Computed values

LiSr2ReO6 (P4/mmm), P4/mmm atomic arrangement with 67% mixed pairs
functional: LDA
theoretical band gap: 0.22 eV

CaZn5O6 (P-4m2)
functional: SevenNet-l3i5 (machine-learned potential)
shear modulus (Hill average): 22.87 GPa
Young's modulus (Hill average): 64.47 GPa
elastic constant C11: 186.2 GPa
elastic constant C12: 66.54 GPa
elastic constant C13: 107.1 GPa
elastic constant C33: 133.8 GPa

HgMnSSe (P3m1), on the lattice of HgZnSSe
functional: PBEsol
mean Fermi velocity: 2.098 10⁵ m/s
largest spin moment on one atom: 4.208 μB

3R-MoS2 (R3m)
functional: rev-vdW-DF2
theoretical band gap: 0.86 eV

WTiSi2 (Pmc21), +1.5% uniaxial strain along [010], other dimensions held
functional: PBEsol
density of states within about 0.2 eV of the Fermi level: 0.708 states/eV per atom
energy relative to the unstrained cell: 4.085 meV/atom
uniaxial stress, positive in tension: 6.261 GPa

WTiO4 (Cmmm), biaxial ε_∥ = -2%, (010) plane
functional: PBE
longest distance from O to its first shell of neighbours: 2.027 Å
strain normal to the (010) plane: 0.814 %

hafnium disulfide (HfS2), sheet, uniaxial strain of -2% parallel to the shortest primitive vector
functional: RPBE
electron affinity: 5.04 eV

Ba2LaNbO6 (C2/m)
functional: MACE-MPA-0 (machine-learned potential)
shear modulus (Hill average): 43.29 GPa
Young's modulus (Hill average): 115.8 GPa
Poisson's ratio (Hill average): 0.338
longitudinal speed of sound in a polycrystal: 5.425 km/s
transverse speed of sound in a polycrystal: 2.686 km/s
elastic Debye temperature: 351.4 K

WVSe4, sheet, same cell size and shape as WMoSe4
functional: PBEsol
work function: 5.40 eV

KCrSe2 (R-3m), biaxial ε_∥ = +1.5%, (0001) plane
functional: PW91
magnetic moment: 0.75 μB per atom
measured: unstrained KCrSe2 (R-3m): saturation moment per atom = 0.6825 μB (in a saturating field, 2 K, vibrating-sample magnetometry)

Ti3Zr2N5 (R-3m)
functional: r2SCAN
theoretical band gap: 0.00 eV

Ge6Sn2Se7Te (Pm)
functional: PET-OMAD-S (machine-learned potential)
shear modulus (Hill average): 23.69 GPa
Young's modulus (Hill average): 59.93 GPa
Poisson's ratio (Hill average): 0.265
longitudinal speed of sound in a polycrystal: 3.532 km/s
transverse speed of sound in a polycrystal: 1.998 km/s
elastic Debye temperature: 230.4 K

AgCuAl4 (P4/mmm)
functional: PBE
density: 4.298 g/cm³
mean distance to the nearest neighbour: 2.542 Å
lattice constant a: 4.105 Å
lattice constant c: 6.404 Å
mean distance from the Ag site to its 10 nearest neighbours: 2.802 Å

BST50 (BaSrTi2O6) (P4/mmm), uniaxial [001] strain of -1.5%
functional: PBE
energy relative to the unstrained cell: 2.413 meV/atom
uniaxial stress, positive in tension: -3.972 GPa

SnGeTe2 (P4/mmm), under biaxial strain of +3% in the (001) plane, other dimensions fixed
functional: LDA
theoretical band gap: 0.00 eV

wurtzite beryllium oxide
functional: PBEsol
lattice constant a: 2.696 Å
lattice constant c: 4.378 Å
density: 3.014 g/cm³
mean distance to the nearest neighbour: 1.646 Å
measured: a = 2.698, c = 4.38 Å (wurtzite, 298 K), density = 3.02 g/cm³ (theoretical density)